First-principles data

* Mg<sub>3</sub>Hg<sub>3</sub>S<sub>4</sub>Se<sub>2</sub> (P3m1, No. 156): PBEsol+D3 computed band gap 0.00 eV
* alpha-oxygen (O), under an applied pressure of 6 GPa: r²SCAN+D3(BJ)+SOC maximum atom-resolved spin moment 0.831 μ_B, maximum on-site orbital magnetic moment (absolute value) 0.001 μ_B
* BaSr<sub>3</sub>O<sub>4</sub> (Cmmm, No. 65): HSE06 computed band gap 4.16 eV
* SrAgSi<sub>3</sub> (I4mm, No. 107): r²SCAN density of states within about 0.2 eV of the Fermi energy 0.220 states/eV per atom
* HfZrS2Te2 (P-3m1), +1.5% biaxial strain in the (0001) plane: LDA (VWN) density of states within about 0.2 eV of the Fermi energy 0.322 states/eV per atom
* LaSc2NO2 (P-3m1): PBEsol bulk resistivity at room temperature 11.8 micro-ohm cm
* Cd<sub>2</sub>Zn<sub>3</sub>Se<sub>5</sub> (R3m, No. 160): HSE06 computed smallest direct gap 1.736 eV
* SrPdAg<sub>4</sub> (P-6m2, No. 187): r²SCAN+SOC V/N 20.8 A^3/atom
* MgGePAs (I2<sub>1</sub>2<sub>1</sub>2<sub>1</sub>, No. 24): r²SCAN electron band mass 0.40 m_e
* MgSb<sub>2</sub>F<sub>8</sub> (C2/m, No. 12): rVV10 computed band gap 4.41 eV
* SrCdBiF (P4/nmm, No. 129), [110] axis strained uniaxially by -1%: r²SCAN minimum optical phonon frequency ω<sub>min</sub> at the Γ point (imaginary modes negative) 42.50 cm-1
* NaGaGe (P6<sub>3</sub>/mmc, No. 194): PBEsol incompressibility 35 GPa
* Sc3Ir2Sn (P4/mmm): HSE06 V/N 18.7 A^3/atom
* Hf<sub>2</sub>TiSe<sub>3</sub>S<sub>3</sub> (P1, No. 1), under an applied pressure of 1.5 GPa: r²SCAN+D3(BJ) longest Se bond length in the first coordination shell 2.656 Å, (V − V<sub>0</sub>)/V<sub>0</sub> -4.068 %
* NaAsSe<sub>2</sub> (R-3m, No. 166): PBEsol (remark: doubtful) harmonic mean of the directional hole effective masses 0.647 m_e
* SrPdF<sub>6</sub> (R-3, No. 148): CAM-B3LYP computed band gap 7.96 eV
* aluminum telluride (I4<sub>1</sub>md, No. 109): HSE06 (remark: doubtful: it includes the strain energy of another functional's geometry) formation energy -0.57 eV/atom [experiment: Al2Te3 (phase not stated): formation enthalpy = -78 kcal/mol (298 K, combustion microbomb calorimetry)]
* LaCu<sub>2</sub>B<sub>2</sub>C (I4/mmm, No. 139), fixed LaIr<sub>2</sub>B<sub>2</sub>C cell: r²SCAN average nearest-neighbour interatomic distance 1.941 Å, mean distance between the copper site and the 4 closest atoms 2.258 Å
* HfNi2Si2 (I4/mmm), -2% uniaxial strain along [001]: revTPSS V/N 13.1 A^3/atom
* AgSn<sub>3</sub> (R-3m, No. 166): optB88-vdW V/N 28.2 A^3/atom
* HfZrS3Te (P3m1), -0.75% biaxial strain in the (0001) plane: HSE06+D3(BJ) computed band gap 0.00 eV
* NbZrTa2Si2 (I4mm): HSE06 computed band gap 0.00 eV
* rhombohedral lanthanum aluminate: HSE06 cell parameter a 5.358 Å, lattice constant c 13.07 Å, D<sub>calc</sub> 6.559 g/cm3, average nearest-neighbour interatomic distance 2.019 Å, average bond length from Al to its 6 closest atoms 1.901 Å [experiment: a = 5.365, c = 13.111 Å (neutron powder diffraction), density = 6.51 g/cm³ (pseudocubic perovskite, single crystal, 298 K)]
* Hf<sub>2</sub>PdN (R-3m, No. 166): LDA V/N 14.5 A^3/atom